First-principles data

We ran MACE-MPA-0 (machine-learned potential) on Hf in Fm-3m and found that its polycrystalline shear modulus in the Voigt-Reuss-Hill approximation is 30.42 GPa, its polycrystalline Young's modulus (Hill) is 83.57 GPa, its c11 is 133.3 GPa, its c12 is 98.57 GPa, its c44 is 44.27 GPa and its Voigt-Reuss-Hill Poisson ratio ν_VRH is 0.373. Experimentally, Hf (P63/mmc) has a Poisson's ratio of 0.28 (Voigt-Reuss-Hill average from elastic constants). Experimentally, Hf (alpha, hcp, P63/mmc) has a Young's modulus of 137 GPa (293 K). Experimentally, Hf (hcp, P63/mmc) has a shear modulus of 55.8 GPa. When cubic SrTiO3 in Pm-3m (optimized from Pm-3m input geometry) is calculated with DFT-PBEsol, the polycrystalline shear modulus in the Voigt-Reuss-Hill approximation is 117.4 GPa, the polycrystalline Young's modulus (Hill) is 290.6 GPa, the c11 is 348.5 GPa, the c12 is 103.0 GPa and the c44 is 114.0 GPa. In the lab, it shows a shear modulus of 116.78 GPa (perovskite, cubic, 298 K, Hill average of single-crystal constants, ultrasonic pulse), a Young's modulus of 285 GPa, a C11 of 318 GPa (cubic, single crystal, 298 K), a C12 of 104 GPa (cubic perovskite, resonant ultrasound spectroscopy) and a C44 of 125 GPa (cubic perovskite, resonant ultrasound spectroscopy). We ran PET-OMat-S (machine-learned potential) on zinc-blende Sn0.5Ge0.5 and found that its polycrystalline shear modulus in the Voigt-Reuss-Hill approximation is 27.12 GPa, its polycrystalline Young's modulus (Hill) is 67.35 GPa, its c11 is 67.76 GPa, its c12 is 31.29 GPa and its c44 is 35.39 GPa. When orthorhombic Mn-Fe-Ni compound Mn2FeNi9 in Cmmm is calculated with MEAM (force field), the polycrystalline shear modulus in the Voigt-Reuss-Hill approximation is 76.40 GPa and the polycrystalline Young's modulus (Hill) is 200.7 GPa. We ran DFT-PBEsol on trigonal Ga3P2Sb in P3m1 (lattice fixed to that of In3P2Sb) and found that its polycrystalline shear modulus in the Voigt-Reuss-Hill approximation is 27.23 GPa, its polycrystalline Young's modulus (Hill) is 55.72 GPa, its c11 is 56.45 GPa, its c12 is 4.46 GPa, its c13 is -1.20 GPa and its c33 is 58.31 GPa. When rhombohedral AgNiPI in R3m is calculated with PET-OMat-S (machine-learned potential), the polycrystalline shear modulus in the Voigt-Reuss-Hill approximation is 8.77 GPa, the polycrystalline Young's modulus (Hill) is 25.10 GPa, the c11 is 75.34 GPa, the c12 is 44.11 GPa, the c13 is 46.79 GPa and the c33 is 131.5 GPa. When HfSe2 in P63/mmc is calculated with PBE+D3(BJ), the polycrystalline shear modulus in the Voigt-Reuss-Hill approximation is 18.58 GPa, the polycrystalline Young's modulus (Hill) is 48.17 GPa and the energy difference ΔE with respect to the P21/c phase is 67.11 meV atom⁻¹. We ran PET-OMat-S (machine-learned potential) on monoclinic In2Sb2AlP5 in Cm (remark: doubtful) and found that its polycrystalline shear modulus in the Voigt-Reuss-Hill approximation is 14.19 GPa, its polycrystalline Young's modulus (Hill) is 38.33 GPa, its Voigt-Reuss-Hill Poisson ratio ν_VRH is 0.351, its polycrystalline longitudinal sound velocity is 3.845 km/s, its transverse acoustic velocity vT in polycrystalline form is 1.844 km/s and its Debye temperature derived from elastic moduli is 208.2 K. We ran SevenNet-0 (machine-learned potential) on orthorhombic Co-Ag-Cu compound CoAgCu in Imm2 and found that its polycrystalline shear modulus in the Voigt-Reuss-Hill approximation is 28.65 GPa, its polycrystalline Young's modulus (Hill) is 79.40 GPa, its Voigt-Reuss-Hill Poisson ratio ν_VRH is 0.386, its polycrystalline longitudinal sound velocity is 4.081 km/s, its transverse acoustic velocity vT in polycrystalline form is 1.761 km/s and its Debye temperature derived from elastic moduli is 246.9 K. When orthorhombic ZnPdO2 (zinc palladium oxide) in Pmna is calculated with SevenNet-0 (machine-learned potential), the polycrystalline shear modulus in the Voigt-Reuss-Hill approximation is 28.05 GPa, the polycrystalline Young's modulus (Hill) is 78.55 GPa, the Voigt-Reuss-Hill Poisson ratio ν_VRH is 0.401, the polycrystalline longitudinal sound velocity is 5.031 km/s, the transverse acoustic velocity vT in polycrystalline form is 2.050 km/s and the Debye temperature derived from elastic moduli is 296.3 K. When monoclinic ordered MoSeTe0.25S0.75 in Cm is calculated with PET-OMAD-S+D3(BJ) (machine-learned potential), the polycrystalline shear modulus in the Voigt-Reuss-Hill approximation is 44.82 GPa, the polycrystalline Young's modulus (Hill) is 111.3 GPa and the Voigt-Reuss-Hill Poisson ratio ν_VRH is 0.242. When RuCoPtNi in Pmm2 is calculated with PET-OMat-S (machine-learned potential), the polycrystalline shear modulus in the Voigt-Reuss-Hill approximation is 108.8 GPa, the polycrystalline Young's modulus (Hill) is 277.3 GPa, the Voigt-Reuss-Hill Poisson ratio ν_VRH is 0.274, the polycrystalline longitudinal sound velocity is 5.094 km/s, the transverse acoustic velocity vT in polycrystalline form is 2.842 km/s and the Debye temperature derived from elastic moduli is 403.3 K.